Computed values

* magnesium scandium sulfide thiospinel: r2SCAN+rVV10 cell volume per atom 21.4 Å³/atom [experimental value: volume = 21.43 Å³/atom (diffraction)]
* YBi2O4I (space group P4/mmm): r2SCAN+D4 cell volume per atom 18.3 Å³/atom [experimental value: volume = 18.14 Å³/atom (diffraction)]
* Ba2CuO2I (space group C2/m): DFT-PBE cell volume per atom 27.2 Å³/atom [experimental value: Ba2CuO2I (P21/m): volume = 28.10 Å³/atom (diffraction)]
* LiPtBi (space group P4/nmm): r2SCAN+rVV10 cell volume per atom 18.8 Å³/atom
* Co2Ni3Al4 (space group Cmmm): DFT (r2SCAN) cell volume per atom 11.7 Å³/atom
* platinum monoboride (space group P63/mmc): r2SCAN+rVV10 cell volume per atom 10.9 Å³/atom [experimental value: volume = 9.91 Å³/atom (diffraction)]
* Mg(OH)2 (space group R-3m): r2SCAN+rVV10 cell volume per atom 8.2 Å³/atom [experimental value: Mg(OH)2 (P-3m1): volume = 8.20 Å³/atom (diffraction)]
* cubic cesium strontium chloride: DFT (r2SCAN) cell volume per atom 36.5 Å³/atom
* Ni7Sb2 (space group C2/m): DFT (r2SCAN) cell volume per atom 12.3 Å³/atom
* ThN2H2 (space group P21/m): r2SCAN+rVV10 cell volume per atom 11.2 Å³/atom
* α-sodium hexafluoroaluminate: DFT (r2SCAN) cell volume per atom 11.5 Å³/atom [experimental value: volume = 11.74 Å³/atom (diffraction)]
* A15 Mo3Be: DFT (r2SCAN) cell volume per atom 14.0 Å³/atom
* Ni2Ga2Si (space group P3m1): DFT (r2SCAN) cell volume per atom 13.1 Å³/atom
* CaCoSi (space group P4/nmm): r2SCAN+rVV10 cell volume per atom 18.0 Å³/atom
* perrhenyl fluoride (space group Cmc21): r2SCAN+rVV10 cell volume per atom 12.5 Å³/atom
* HfGeTe (space group P4/nmm): r2SCAN+rVV10 cell volume per atom 21.1 Å³/atom [experimental value: volume = 21.22 Å³/atom (diffraction)]
* zirconium nitride fluoride (space group Pnma): r2SCAN+D4 cell volume per atom 12.0 Å³/atom
* Sc2Ni2Pb (space group Cmmm): DFT (r2SCAN) cell volume per atom 17.9 Å³/atom
* lutetium oxychloride (space group P4/nmm): r2SCAN+D4 cell volume per atom 15.9 Å³/atom
* La2LuScO6 (space group R3): DFT (r2SCAN) cell volume per atom 14.9 Å³/atom
* platinum digermanide (space group Pnnm): DFT (r2SCAN) cell volume per atom 17.7 Å³/atom [experimental value: volume = 17.39 Å³/atom (diffraction)]
* beta-tungsten carbide: r2SCAN+rVV10 cell volume per atom 10.3 Å³/atom [experimental value: WC (P-6m2): volume = 10.32 Å³/atom (diffraction)]
* Sr2Sm8S9F10 (space group I4/mmm): DFT (r2SCAN) cell volume per atom 17.6 Å³/atom
* grossite calcium dialuminate: DFT (r2SCAN) cell volume per atom 12.4 Å³/atom [experimental value: volume = 12.40 Å³/atom (diffraction)]